Experimentally, AlN (F-43m) has a static permittivity of 8.07 (film, from the ellipsometric dielectric function). zinc-blende AlN was studied in LDA, where its total (electronic + ionic) dielectric constant equals 8.3.